compound & symmetry & case & theory & cell volume per atom [Å³/atom] & expt. \\
\hline
MgHF & F-43m & - & DFT-LDA & 9 & - \\
Mg2GeSiO6 & R3, No. 146 & - & MACE-MPA-0+D3(BJ) (machine-learned potential) & 9 & - \\
W2S3Se & P-3m1 & - & PET-OMat-S+D3(BJ) (machine-learned potential) & 18 & - \\
simple cubic Ge & Pm-3m & - & GFN1-xTB (tight binding) & 20 & Ge (Fd-3m): volume = 22.64 Å³/atom (298 K, diffraction) \\
KLaTi2O6 & P4/mmm, No. 123 & (001)-plane biaxial strain: -2.4% & DFT (PBE) & 12 & - \\
ZnSnPSb & Pmm2, No. 25 & - & PET-OMat-S (machine-learned potential) & 28 & - \\
CdHgTe2 & R3m, No. 160 & - & DFT (PBEsol) & 35 & - \\
SnSiO4 & C2, No. 5 & +0.75% [010] uniaxial strain & DFT (PBEsol) & 18 & - \\
Sr2ZrRuO6 & C2/m & +2% uniaxial strain along [100] & MACE-MPA-0 (machine-learned potential) & 14 & - \\
ScInGa2O6 & R3, No. 146 & at 3 GPa & DFT (PBEsol) & 11 & - \\
ScInN2 & R-3m, No. 166 & +1.2% [1-100] uniaxial strain & DFT (PBE) & 12 & - \\
IrRh & Pmmm & -1% uniaxial strain along [001] & PET-MAD-S 1.6 (machine-learned potential) & 14 & - \\
C14 NbCr2 & - & - & DFT (PBE) & 14 & NbCr2 (Fd-3m): volume = 14.13 Å³/atom (diffraction) \\
Ag8S & F-43m, No. 216 & - & GFN1-xTB (tight binding) & 21 & - \\
K2Mn2O3 & P21/c & - & DFT (PBE) & 17 & - \\
ScPb2TaSe6 & Fm-3m, No. 225 & - & DFT (PBE) & 27 & - \\
Hf3SiO8 & Cmmm & Pmmm order & DFT (PBE) & 12 & - \\
ZrSi2N4 & P21/m & - & GFN1-xTB (tight binding) & 13 & - \\
yttrium niobate & I-4m2, No. 119 & +2% [110] uniaxial strain & DFT (PBEsol) & 15 & unstrained YNbO4 (C2/c): volume = 12.22 Å³/atom (diffraction) \\
Ag4In2SnSb & Pmm2 & at 6 GPa & PBE+D3 & 20 & - \\
zinc-blende ZnSe & - & - & r2SCAN+D4 & 22 & volume = 22.76 Å³/atom (diffraction) \\
HfV2O6 & C222, No. 21 & - & DFT (PBE) & 21 & - \\
HfTiN2 & R3m, No. 160 & - & PET-MAD-S 1.6 (machine-learned potential) & 13 & - \\
Ga8P3As5 & Amm2, No. 38 & - & GFN1-xTB (tight binding) & 23 & - \\
HfO2 & P42/nmc & - & PBEsol+U & 11 & HfO2 (P21/c): volume = 11.53 Å³/atom (diffraction) \\
barium dititanate & C2/m, No. 12 & (001)-plane biaxial strain: -3% & DFT (PBE) & 13 & unstrained BaTi2O5 (C2/m): volume = 12.68 Å³/atom (diffraction) \\
Ge3Si & P-3m1, No. 164 & (11-20)-plane biaxial strain: -1% & DFT-LDA & 21 & - \\
RuNi & R-3m, No. 166 & - & DFT (PBEsol) & 12 & - \\
Zr3NbMo2N6 & Cm, No. 8 & (010)-plane biaxial strain: -0.5% & DFT (PBEsol) & 11 & - \\
Hf2RuNiSi2 & R-3m, No. 166 & at 1.5 GPa & PET-OMat-S (machine-learned potential) & 17 & - \\
Sc3Al2N5 & R-3m, No. 166 & - & PET-OMat-S+D3(BJ) (machine-learned potential) & 10 & - \\
Fe2Co3Ni3 & Fmmm, No. 69 & - & r2SCAN meta-GGA & 11 & - \\